DFT results

1. calcium magnesium nitride (space group P-3m1): r2SCAN Voigt–Reuss–Hill shear modulus 83.66 GPa, E_VRH 201.0 GPa, c11 232.1 GPa, c12 64.83 GPa, c13 56.59 GPa
2. TaMoN₂Br₂ (space group P-6m2), at the lattice parameters of TaMoN₂I₂: PBE+D3(BJ) average nearest-neighbour interatomic distance 2.381 Å, mean distance d_avg of the 3 nearest atoms from the Br site 2.644 Å
3. cubic PbZrO3 (space group Pm-3m): HSEsol calculated minimum direct band gap 3.375 eV
4. ordered TlAlS₀.₅Se₁.₅ (space group P3m1), -2.4% uniaxial deformation along [1-100], cell otherwise fixed: HSE06 calculated minimum direct band gap 1.350 eV
5. In₄YSc₃N₈ (space group P3m1): MACE-MPA-0 (machine-learned potential) formation energy from the elements -0.80 eV atom⁻¹
6. cubic SrTiO3 (space group Pm-3m), +0.8% uniaxial strain along [111]: rigid-ion Morse (force field) E(ε) − E(0) 0.722 meV/atom, uniaxial tensile stress (negative in compression) 2.393 GPa
7. TlAlPAs (space group P3m1), at the lattice parameters of InAlPAs: PBE (remark: without LO-TO splitting) maximum zone-center phonon frequency (no LO-TO splitting) 381 cm-1
8. cubic Laves phase LaNi₂: PBEsol volume per atom 15.8 Å³ per atom; vs experiment: volume = 16.80 Å³/atom (diffraction)
9. GaAl2BN4 (space group Pm): PBE lowest optical phonon frequency at Γ (imaginary shown as negative) -148.9 cm-1, average electronic part of the relative permittivity 5.180
10. In3GaSe3S, sheet, -0.75% biaxial strain in its plane: r2SCAN (remark: doubtful) IP 6.33 eV
11. PbCaZrRuO6 (space group F-43m): PBE magnetic moment 0.20 μB/atom
12. Sc₂SeTe₂, nanosheet: WC harmonic mean of the directional hole effective masses 0.174 mₑ
13. MoIrSiGe (space group Pmm2): WC DOS within ~0.4 eV of E_F 0.540 states/eV per atom
14. WMo7 (space group P2/m), -2.4% biaxial strain in the (100) plane: PET-MAD-S 1.6 (machine-learned potential) volume per atom 15.4 Å³ per atom
15. PtCoB2 (space group Pmn21), on the lattice of FeCoB2: LDA calculated band gap 0.00 eV
16. Y4Ti3SnO14 (space group R-3m), +4.5% shear strain between [1-100] and [11-20]: PBEsol m_e* 1.46 mₑ